At the SCAN+rVV10 level, tetragonal TaPt2Al5 (I4/mmm) (lattice parameters set to TaNi2Al5 values) shows a density of states N(E) averaged over approximately EF ± 0.2 eV of 0.380 states/eV per atom.

According to DFT (PBEsol), cubic Mn2CoSn (F-43m) (remark: doubtful) has a density of states N(E) averaged over approximately EF ± 0.2 eV of 1.059 states/eV per atom, an avg. Fermi velocity vF of 1.019 10⁵ m/s, a spin polarisation near the Fermi level of 86.65 % and a largest on-site spin moment of 2.855 μB.

As measured, CaMn2P2 (P-3m1) has an ordered moment of 4.2 μB (for Mn, give or take 0.5, at a low temperature, by neutron diffraction, on a single crystal). According to DFT (r2SCAN), tetragonal CaMn2P2 (I4/mmm) (+0.5% (001) biaxial strain) has a density of states N(E) averaged over approximately EF ± 0.2 eV of 0.541 states/eV per atom, a spin polarisation near the Fermi level of -45.63 % and a largest on-site spin moment of 1.496 μB.

At the r2SCAN+SOC level, La4PdAg3 (Pmm2) (+1.5% biaxial strain in the (001) plane, other dimensions held) shows a density of states N(E) averaged over approximately EF ± 0.2 eV of 0.905 states/eV per atom.

At the hybrid DFT (HSE06) level, tetragonal CrGa3 (I4/mmm) (remark: not the ground state) shows a density of states N(E) averaged over approximately EF ± 0.2 eV of 0.376 states/eV per atom, a spin polarisation near the Fermi level of 7.49 % and a largest on-site spin moment of 3.789 μB.

At the DFT (r2SCAN) level, tetragonal YCo2Sb2 (I4/mmm) shows a density of states N(E) averaged over approximately EF ± 0.2 eV of 0.366 states/eV per atom, a spin polarisation near the Fermi level of -4.99 %, a GH of 41.77 GPa, an isotropic Young's modulus in the Voigt–Reuss–Hill (VRH) scheme of 111.0 GPa, an elastic stiffness constant C11 of 156.3 GPa and an elastic stiffness constant C12 of 76.59 GPa.

According to hybrid DFT (HSE06), orthorhombic CuPtNi2Al2 (Amm2) has a density of states N(E) averaged over approximately EF ± 0.2 eV of 0.290 states/eV per atom, a GH of 65.37 GPa, an isotropic Young's modulus in the Voigt–Reuss–Hill (VRH) scheme of 174.0 GPa, a ν (Hill average) of 0.331, a longitudinal sound speed in the polycrystalline material of 5.220 km/s and a transverse elastic wave velocity in the polycrystal of 2.626 km/s.

According to PBEsol+SOC, LaMnNP (P4/nmm) (+3% biaxial strain in the (001) plane) has a density of states N(E) averaged over approximately EF ± 0.2 eV of 0.524 states/eV per atom, a largest on-site spin moment of 0.533 μB and a max. abs. orbital moment on a single atom of 0.000 μB.

According to DFT (r2SCAN), V6CrGe (Pm-3) has a density of states N(E) averaged over approximately EF ± 0.2 eV of 0.783 states/eV per atom.

According to DFT (PBEsol), orthorhombic Nb3W3Mo2 (Cmm2) has a density of states N(E) averaged over approximately EF ± 0.2 eV of 0.565 states/eV per atom.

According to DFT (PBEsol), hexagonal Ti2Sn (P63/mmc) (under uniaxial strain of -3% in the [11-20] direction) has a density of states N(E) averaged over approximately EF ± 0.2 eV of 0.648 states/eV per atom, a strain-induced change in total energy of 8.313 meV atom⁻¹ and a σ_uniaxial (tensile > 0) of -4.834 GPa.

According to HISS, CaLaPd2Pb2 (P-3m1) has a density of states N(E) averaged over approximately EF ± 0.2 eV of 0.372 states/eV per atom.

According to hybrid DFT (HSE06), monoclinic Mo2As3 (C2/m) (under uniaxial strain of +2% in the [001] direction) has a density of states N(E) averaged over approximately EF ± 0.2 eV of 0.203 states/eV per atom.

According to WC, tetragonal RuMn2Al3 (P4/mmm) has a density of states N(E) averaged over approximately EF ± 0.2 eV of 0.719 states/eV per atom, a spin polarisation near the Fermi level of -63.50 %, a largest on-site spin moment of 1.977 μB, an E_MCA (positive: easy axis, negative: easy plane) of 0.057 meV atom⁻¹, a magnetocrystalline anisotropy energy per unit volume (positive values favor an easy axis) of 0.708 MJ/m³ and an element-resolved orbital moment for the most magnetic element of 0.060 μB.

At the DFT (r2SCAN) level, Y2AuPt3 (P4mm) (remark: doubtful) shows a density of states N(E) averaged over approximately EF ± 0.2 eV of 0.398 states/eV per atom.

According to DFT (PBEsol), NiAu6 (R-3m) has a density of states N(E) averaged over approximately EF ± 0.2 eV of 0.407 states/eV per atom.

At the PBEsol+SOC level, A15 V3Si shows a density of states N(E) averaged over approximately EF ± 0.2 eV of 1.532 states/eV per atom.

At the DFT (PBEsol) level, Zr3N (P6322) (remark: doubtful: the average over energy may be far from the value at the Fermi level itself, and can even change the other way) shows a density of states N(E) averaged over approximately EF ± 0.2 eV of 0.696 states/eV per atom.

At the hybrid DFT (HSE06) level, ZrTe (P63/mmc) (on the lattice of TiTe) shows a density of states N(E) averaged over approximately EF ± 0.2 eV of 0.359 states/eV per atom and an avg. Fermi velocity vF of 3.307 10⁵ m/s.

According to TPSS, W2GeSi3 (Cm) has a density of states N(E) averaged over approximately EF ± 0.2 eV of 0.099 states/eV per atom.

According to DFT (r2SCAN), YCoFeGe2 (I-4m2) has a density of states N(E) averaged over approximately EF ± 0.2 eV of 0.478 states/eV per atom.

At the LAK level, cubic Sr2TiOsO6 (Fm-3m) shows a density of states N(E) averaged over approximately EF ± 0.2 eV of 0.562 states/eV per atom.

According to r2SCAN-L, tetragonal FeIr2Al4 (I4/mmm) (lattice parameters set to FeCo2Al4 values) has a density of states N(E) averaged over approximately EF ± 0.2 eV of 0.235 states/eV per atom and a largest on-site spin moment of 0.003 μB.

At the DFT (r2SCAN) level, tetragonal FeRuPt4Ni4 (P4mm) shows a density of states N(E) averaged over approximately EF ± 0.2 eV of 0.973 states/eV per atom, a spin polarisation near the Fermi level of -42.02 % and a largest on-site spin moment of 3.114 μB.